{"compound": "InGaPAs", "space_group": "#25", "system": "(100) biaxial strain, ε = -0.5%", "method": "PBE", "longest P bond length in the first coordination shell [Å]": 2.564, "(100) out-of-plane strain [%]": 0.306}
{"compound": "HfZrTiN3", "space_group": "P-6m2", "system": "+1% biaxial strain in the (0001) plane", "method": "PBE", "a [Å]": 3.135, "c [Å]": 16.01, "volumetric mass density [g cm⁻³]": 8.761, "nearest-neighbor distance averaged over all atoms [Å]": 2.235, "minimum first-shell distance around Ti [Å]": 2.208, "longest Ti bond length in the first coordination shell [Å]": 2.212}
{"compound": "Sn2ZrTiO6", "space_group": "P4mm", "method": "PBE", "electron effective mass m* [m₀]": 0.91}
{"compound": "InSbTe3", "space_group": "R3m", "system": "+2% uniaxial strain along [11-20]", "method": "PBE+D3(BJ)", "energy relative to the unstrained structure [meV per atom]": 1.653, "axial stress under uniaxial loading (tensile positive) [GPa]": 0.852}
{"compound": "WMoSeTe3", "space_group": "#156", "method": "HSE06@PBE", "calculated minimum direct band gap [eV]": 1.274}
{"compound": "β-stannous sulfide", "space_group": "#63", "expt.": "SnS (orthorhombic puckered-layer (Pmcn), Pnma): smallest direct gap 1.28 eV (300 K, polarized reflection/transmission)", "method": "HSE06@PBE", "calculated minimum direct band gap [eV]": 1.013}
{"compound": "ScAuGe", "space_group": "#216", "method": "HSE06", "calculated minimum direct band gap [eV]": 1.070}
{"compound": "ScFeGe", "space_group": "#189", "method": "PBEsol", "E_f [eV per atom]": -0.61}
{"compound": "IrFe2Pt", "space_group": "P4/mmm", "expt.": "FePt0.5Ir0.5 (alloy): ordered moment 3 μB (powder, for Fe, neutron diffraction)", "method": "PBEsol", "DOS within ~0.4 eV of E_F [states/eV per atom]": 0.870, "largest atomic spin magnetic moment [μ_B]": 2.697}
{"compound": "CsLaTi2S6", "space_group": "#187", "method": "PBEsol", "a [Å]": 6.563, "c [Å]": 5.660, "volumetric mass density [g cm⁻³]": 4.403, "nearest-neighbor distance averaged over all atoms [Å]": 2.577, "minimum first-shell distance around S [Å]": 2.393, "longest S bond length in the first coordination shell [Å]": 2.415}
{"compound": "IrCu3", "space_group": "#65", "system": "at 12 GPa", "method": "LDA", "calculated energy band gap [eV]": 0.00}
{"compound": "RuMn3O8", "space_group": "Pm", "system": "-0.8% uniaxial strain along [100]", "method": "PBE", "remark": "not the ground state; doubtful", "average volume per atom [Å^3/atom]": 10.7}
{"compound": "BaPbV2O6", "space_group": "P-6m2", "method": "PET-OMat-S (machine-learned potential)", "remark": "without LO-TO splitting", "highest phonon wavenumber at q = 0 (without LO–TO splitting) [cm-1]": 648}
{"compound": "Cu2NiTe3", "space_group": "#187", "method": "HSEsol", "magnetization M [Bohr magnetons per atom]": 0.22}
{"compound": "TaWMoP3", "space_group": "#146", "method": "r2SCAN", "remark": "doubtful: it includes the strain energy of another functional's geometry", "E_f [eV per atom]": -0.69}
{"compound": "Mg3AsH3", "space_group": "#221", "method": "PET-OMat-S (machine-learned potential)", "G_H [GPa]": 34.06, "Young's modulus E in the Hill approximation [GPa]": 82.90, "elastic constant C11 [GPa]": 102.5, "elastic constant C12 [GPa]": 22.00, "elastic constant C44 [GPa]": 30.47}